Calculated properties

According to MS2, CdI2-type CoBr2 has a mean atomic volume of 26.2 Å3/atom.

In the lab, AgAuTe4 (P2/c) shows a bulk modulus of 41.1 GPa (low-pressure monoclinic P2/c, single crystal, 300 K, high-pressure XRD). According to AM05, AgAuTe4 (space group P2/c) has an incompressibility of 33 GPa.

At the revTPSS level, Na2MnGe2Se6 (space group I4/mcm) (remark: in its own antiferromagnetic order) shows a net spin moment of 0.00 Bohr magnetons per atom.

In the lab, BiTeI (P3m1) shows a = 4.31, c = 6.83 Å (CdI2 type (C6)). At the HSE06 level, BiTeI (space group P3m1) shows a lattice parameter along the a axis of 4.381 Å and a c-axis length of 7.719 Å.

According to HSE06+D3, Cd4As2Br3 (space group Pa-3) has a heat of formation of -0.54 eV per atom.

Measurements on K3GdF6 (P21/c) find a = 6.376, b = 6.592 Å (single crystal, single-crystal X-ray diffraction, on the paper's own axes). According to AM05, K3GdF6 (space group P21/c) has a lattice parameter along the a axis of 6.396 Å, a unit-cell edge length b of 6.630 Å, a c-axis length of 11.111 Å and a unit cell parameter beta of 124.28 degrees.

Measurements on Pt2Si (I4/mmm) find a volume of 15.49 Å³/atom (diffraction). At the r²SCAN+rVV10 level, alpha-Pt2Si shows a mean atomic volume of 15.3 Å3/atom.

According to B3LYP, NaCl-type HfC has a mean atomic volume of 12.8 Å3/atom.

When GaN (F-43m) is measured, the zone-centre TO phonon is 553 cm⁻¹ (β). According to BEEF-vdW, zinc blende GaN has a zone-center TO phonon frequency of 512 cm⁻¹.

In the lab, LiN3 (C2/m) shows a = 5.627, b = 3.319, c = 4.979 Å (on the paper's own axes). At the r2SCAN level, LiN3 (space group C2/m) shows a lattice parameter along the a axis of 5.541 Å, a unit-cell edge length b of 3.296 Å, a c-axis length of 4.849 Å and a unit cell parameter beta of 105.03 degrees.

Experimentally, LiCaAlF6 (P-31c) has an optical gap of 11.07 eV (VUV absorption edge at 112 nm). According to MS2, LiCaAlF6 (LiCAF) has a calculated smallest direct band-gap energy Eg,dir of 8.37 eV.

According to r²SCAN+D3, Cs2AgF4 (space group Cmce) has a lattice parameter along the a axis of 14.260 Å, a unit-cell edge length b of 6.406 Å and a c-axis length of 6.405 Å.

In experiments on CuBr (F-43m), the static permittivity is 7.9 (295 K). According to r2SCAN, gamma-CuBr has a static k value of 7.3.

At the r2SCAN level, fluorite-type AuIn2 shows a cohesive energy E_coh of 3.05 eV per atom.

According to BEEF-vdW, CoPS3 (space group C2/m) has a longitudinal sound speed of 4.03 km s⁻¹, a transverse acoustic velocity of 2.28 km s⁻¹ and a ΘD of 192 K.

In the lab, PtTe (R-3m) shows a volume of 22.65 Å³/atom (diffraction). According to revPBE, PtTe (space group R-3m) has a mean atomic volume of 24.7 Å3/atom.

Measurements on BiTeCl (P63mc) find a = 4.245, c = 12.399 Å (hexagonal layered low-pressure phase, single crystal, single-crystal XRD). At the HSEsol level, BiTeCl (space group P63mc) shows a lattice parameter along the a axis of 4.230 Å and a c-axis length of 12.747 Å.

In the lab, Pr2Te4O11 (C2/c) shows a volume of 15.30 Å³/atom (diffraction). According to BEEF-vdW, Pr2Te4O11 (space group C2/c) has a mean atomic volume of 16.6 Å3/atom.

When ZnSe (F-43m) is measured, the bulk modulus is 62 GPa (zincblende, ultrasonic). According to OFR2, ZnSe has an incompressibility of 66 GPa.

Experiment gives Bi2Ge3O9 (P63/m) a volume of 14.86 Å³/atom (diffraction). According to revTPSS, Bi2Ge3O9 (space group P63/m) has a mean atomic volume of 15.2 Å3/atom.

Experiment gives PbHfO3 (Pbam) a = 5.856, b = 11.729, c = 8.212 Å (100 K, diffraction, on the paper's own axes). At the RPBE level, antiferroelectric orthorhombic PbHfO3 shows a lattice parameter along the a axis of 6.001 Å, a unit-cell edge length b of 11.911 Å and a c-axis length of 8.338 Å.

As measured, La2ZrS5 (Pnma) has a = 11.478, b = 8.201, c = 7.38 Å (100 K, diffraction, on the paper's own axes). At the r2SCAN level, La2ZrS5 (space group Pnma) shows a lattice parameter along the a axis of 11.592 Å, a unit-cell edge length b of 8.222 Å and a c-axis length of 7.444 Å.

Measurements on CdCO3 (R-3c) find a bulk modulus of 97 GPa. At the revTPSS, Reuss's bound, as under hydrostatic pressure level, otavite (CdCO3) (space group R-3c) shows an incompressibility of 90 GPa.

At the PBEsol level, Na2In2GeSe6 (space group Cc) shows a lattice parameter along the a axis of 12.614 Å, a unit-cell edge length b of 8.227 Å, a c-axis length of 12.787 Å and a unit cell parameter beta of 108.81 degrees.